At the PBE+rVV10L level, BaSrHf2O6 (Pmm2) (+3% biaxial strain in the (100) plane) (remark: doubtful) shows a direction-averaged hole mass m_h (harmonic mean) of 1.686 mₑ.
At the MACE-MPA-0 (machine-learned potential) level, tetragonal Zr2Ag (I4/mmm, #139) (-1% [100] uniaxial strain) shows a mean atomic volume of 21 A^3/atom. In the lab, unstrained Zr2Ag (I4/mmm) shows a volume of 21.08 Å³/atom (diffraction).
At the PBE level, rhombohedral ScBiTi2O6 (R3, #146) shows a mean atomic volume of 12 A^3/atom.
According to PBEsol, MnP-type iron(III) phosphide (Pnma, #62) (+3.38% shear deformation between [010] and [001]) has a largest on-site spin moment of 0.591 μB, an energy relative to the unstrained structure of 6.482 meV/atom and a shearing stress (τ) of 5.523 GPa. Measurements on unstrained FeP (MnP type, Pnma) find an ordered moment of 0.41 μB (for Fe, double-helix order).
According to PBEsol, MgCu2-type LuAl2 has a mean atomic volume of 19 A^3/atom.
At the PBEsol level, TiMoRu6 (P-6m2) (-1.6% biaxial strain in the (11-20) plane) shows an out-of-plane strain ε_⊥ for the (11-20) orientation of 1.701 %.
At the PBE level, rhombohedral Sc5Ga2N7 (R-3m, #166) (constrained to the Sc5In2N7 lattice) shows a theoretical direct gap E_g,dir of 1.400 eV.
According to r2SCAN, orthorhombic AgLiTa2S6 (Cmmm, #65) (under 6 GPa) has a mean atomic volume of 19 A^3/atom.
According to PBEsol, cubic Laves phase CaRh2 (under 2.5 GPa) has a near-Fermi-level density of states (DOS, window half-width ≈ 0.2 eV) of 1.035 states/eV per atom.
At the PET-MAD-S 1.6 (machine-learned potential) level, AgCuCl2 (R3m) (at 1.5 GPa) shows a mean atomic volume of 21 A^3/atom.
According to rigid-ion Morse (force field), tetragonal CaSrZr2O6 (P4/mmm, #123) has a lowest optical-branch frequency at the BZ center (negative for an imaginary mode) of -176.2 cm⁻¹.
According to LDA, trigonal In3PAs2 (P3m1, #156) has a mean atomic volume of 27 A^3/atom.